DFT results

crystal, symmetry, case, theory, remark, calculated minimum direct energy gap [eV], experimental value
TlBS3 (010), P2_1/c, film 11.8 angstroms in thickness, HSE06@PBE, -, 3.048, -
MgZnSe2, P63mc, "(10-10) surface, 7.2 Å film", PBE0@PBE, -, 3.529, -
ordered W0.5Mo0.5Te2, C2/m, "two-dimensional (2D) nanosheet, 2-layer", HSE06@PBE, "doubtful: the step to a band edge, which was taken from another method's bands, may not hold here", 1.490, -
InGaSSe, R3m, "sheet, 2 layers", HSE06@PBE, -, 1.976, -
GeSiCSn, R3m, "(11-20) surface, 3.7 Å film", PBE, -, 0.968, -
bismuth(III) telluride, R-3m, "two-dimensional (2D) nanosheet, 3-layer", LDA, -, 0.444, bulk Bi2Te3 (R-3m): smallest direct gap = 0.18 eV
ordered InP0.4As0.6 (11-20), R3m, film 8.6 angstroms in thickness, PBE, -, 0.945, "InP0.4As0.6 (alloy, F-43m): band gap = 0.79 eV (film, 77 K, photoluminescence)"
chalcopyrite cadmium germanium arsenide (110), -, film 6.3 angstroms in thickness, MS2, -, 0.561, bulk CdGeAs2 (I-42d): band gap = 0.57 eV
Mg2ZnO3, Immm, "(010) surface, 8.5 Å film", PBE, -, 2.383, -
ordered CaCl1.5Br0.5 (11-20), P-6m2, film 4.7 angstroms in thickness, PBE+D3(BJ), -, 4.725, -
tetragonal strontium hafnate, I4/mcm, -, PBE, -, 4.274, "SrHfO3 (Pnma): band gap = 6.1 eV (film, spectroscopic ellipsometry)"
α-SnSe, Pnma, "sheet, 4 layers", HSE06@PBE, -, 1.334, bulk SnSe (Pnma): smallest direct gap = 1.3 eV (bulk)
ordered Si0.5Ge0.25Sn0.25 (11-20), R3m, "8.2 Å slab, dangling bonds saturated with H", PBE, -, 1.327, -
α-molybdenum ditelluride, -, -, LDA, -, 1.011, "smallest direct gap = 1.06 eV (roughly, as the A exciton's energy, at an unstated temperature, by spectroscopic ellipsometry, on exfoliated multilayer flakes)"
BiSb3 (11-20), R3m, film 8.8 angstroms in thickness, PBEsol, doubtful: the gap is so narrow that the bands may be crossed or inverted, 0.167, -
NaGeN (11-20), P6_3mc, film 7.8 angstroms in thickness, PBE+D3, -, 0.823, -